{"formula": "C8O4Te2", "sg": "Pnnm", "case": "+1% biaxial strain in the (001) plane", "xc": "PBEsol+D3(BJ)", "calculated minimum direct band gap [eV]": 0.991}
{"formula": "FeN3O3Br", "sg": "P6_3mc, No. 186", "xc": "vdW-DF-C09", "calculated minimum direct band gap [eV]": 1.281}
{"formula": "wurtzite InP", "sg": "P6_3mc, No. 186", "case": "biaxially strained by -2.4% in the (10-10) plane", "experiment": "InP (P63mc): band gap 1.42 eV (nanostructure, 300 K, photoluminescence)", "xc": "DFT-LDA", "calculated minimum direct band gap [eV]": 0.528}
{"formula": "orpiment (As2S3)", "sg": "P2_1/c, No. 14", "case": "biaxially strained by +1% in the (010) plane", "experiment": "unstrained As2S3 (phase not stated): smallest direct gap 2.8 eV (single crystal, absorption)", "xc": "GLLB-SC", "calculated minimum direct band gap [eV]": 3.368}
{"formula": "La2In2O4I3Br", "sg": "I4mm, No. 107", "xc": "DSH", "calculated minimum direct band gap [eV]": 2.054}
{"formula": "MgAs2", "sg": "Cmce, No. 64", "xc": "B3PW91", "calculated minimum direct band gap [eV]": 0.825}
{"formula": "Rb2Ge2Se5", "sg": "P2_1/c, No. 14", "case": "constrained to the K2Ge2Se5 lattice", "xc": "vdW-DF-C09", "calculated minimum direct band gap [eV]": 1.492}
{"formula": "CS2", "sg": "P4_2/mnm, No. 136", "case": "at 6 gigapascals", "xc": "HSE06+D3", "calculated minimum direct band gap [eV]": 3.021}
{"formula": "Mg2PbZnS4", "sg": "P3m1, No. 156", "case": "constrained to the Mg2HgZnS4 lattice", "xc": "GGA-PBEsol", "calculated minimum direct band gap [eV]": 1.718}
{"formula": "NaO2Cl", "sg": "C2/c, No. 15", "xc": "GGA-PBEsol", "calculated minimum direct band gap [eV]": 2.416}
{"formula": "BaZnO2", "sg": "P3_121, No. 152", "case": "[0001] axis strained by +2%, remaining dimensions unchanged", "xc": "HSE", "calculated minimum direct band gap [eV]": 3.860, "elastic strain energy [meV/atom]": 2.422, "σ (uniaxial, tension positive) [GPa]": 2.516}
{"formula": "In3Y4BN8", "sg": "P3m1, No. 156", "case": "at 10 gigapascals", "xc": "PBE0", "calculated minimum direct band gap [eV]": 2.085}
{"formula": "MgCdZn2Te4", "sg": "P3m1, No. 156", "xc": "GGA-PBEsol", "calculated minimum direct band gap [eV]": 1.088}
{"formula": "Ge4SeTe3", "sg": "Pm, No. 6", "case": "+1.6% uniaxial strain parallel to [100]", "xc": "LDA (VWN)", "calculated minimum direct band gap [eV]": 0.443}
{"formula": "CsRbBrI", "sg": "P4/mmm, No. 123", "xc": "B3PW91", "calculated minimum direct band gap [eV]": 5.445}
{"formula": "Ga2STe2", "sg": "Imm2, No. 44", "xc": "r2SCAN+D3(BJ)", "calculated minimum direct band gap [eV]": 1.945}
{"formula": "BSe", "sg": "R-3m, No. 166", "case": "at 3 gigapascals", "xc": "HSE06+D3", "calculated minimum direct band gap [eV]": 3.888, "directionally averaged hole effective mass (harmonic mean) [m₀]": 0.452}
{"formula": "Sr2ScBiSn2O9", "sg": "Cmmm, No. 65", "xc": "HSE", "calculated minimum direct band gap [eV]": 3.744, "optical transition energy (median) [eV]": 8.275}
{"formula": "Al4InP2Sb3", "sg": "Imm2, No. 44", "case": "-0.75% uniaxial strain parallel to [001]", "xc": "HSE", "calculated minimum direct band gap [eV]": 1.400, "elastic strain energy [meV/atom]": 0.304, "σ (uniaxial, tension positive) [GPa]": -0.489}
{"formula": "cubic CaSiO3 perovskite", "sg": "Pm-3m", "case": "-1.5% biaxial strain in the (001) plane", "xc": "HSE", "calculated minimum direct band gap [eV]": 7.158, "elastic strain energy [meV/atom]": 5.767, "⟨σ∥⟩ (tension positive) [GPa]": -6.656}
{"formula": "Sc2InGaN4", "sg": "Ima2", "case": "at 2.5 GPa", "xc": "GGA-PBEsol", "calculated minimum direct band gap [eV]": 2.116}
{"formula": "orthorhombic Ta3N5", "case": "+3% uniaxial strain parallel to [100]", "xc": "HSE06@PBE", "calculated minimum direct band gap [eV]": 2.548}
{"formula": "ScBN2", "sg": "P3m1, No. 156", "xc": "GW (G₀W₀@r2SCAN)", "calculated minimum direct band gap [eV]": 3.068}
{"formula": "Sr2SnO4", "sg": "P4_2/ncm, No. 138", "case": "-0.5% uniaxial strain parallel to [001]", "experiment": "unstrained Sr2SnO4 (Cmce): optical gap 4.6 eV (roughly, at an unstated temperature, by optical absorption)", "xc": "HSE", "calculated minimum direct band gap [eV]": 4.629, "optical transition energy (median) [eV]": 10.93, "elastic strain energy [meV/atom]": 0.196, "σ (uniaxial, tension positive) [GPa]": -0.755}
{"formula": "BaHfPb2O6", "sg": "F-43m, No. 216", "xc": "GGA-PBEsol", "calculated minimum direct band gap [eV]": 2.527}
{"formula": "NaBrF2", "sg": "R-3m, No. 166", "xc": "r²SCAN", "calculated minimum direct band gap [eV]": 1.947}
{"formula": "SrPb5Te6", "sg": "C2/m", "xc": "GGA-PBEsol", "calculated minimum direct band gap [eV]": 0.994}
{"formula": "rock-salt SrO", "sg": "Fm-3m, No. 225", "experiment": "smallest direct gap 5.79 eV (NaCl structure, 2 K, at X)", "xc": "DFT-LDA", "calculated minimum direct band gap [eV]": 3.225}
{"formula": "K2TeF2Cl4", "sg": "I4/mmm", "xc": "r²SCAN", "calculated minimum direct band gap [eV]": 3.164}
{"formula": "Cu4HF3", "sg": "Pm-3m", "xc": "evGW0@PBEsol", "calculated minimum direct band gap [eV]": 0.524}
{"formula": "Pb3Sn2CdTe6", "sg": "C2/m, No. 12", "case": "at 1 gigapascals", "xc": "r²SCAN", "calculated minimum direct band gap [eV]": 0.775}
{"formula": "Au2SiSe2S", "sg": "Cmc2_1, No. 36", "xc": "r²SCAN", "calculated minimum direct band gap [eV]": 1.552}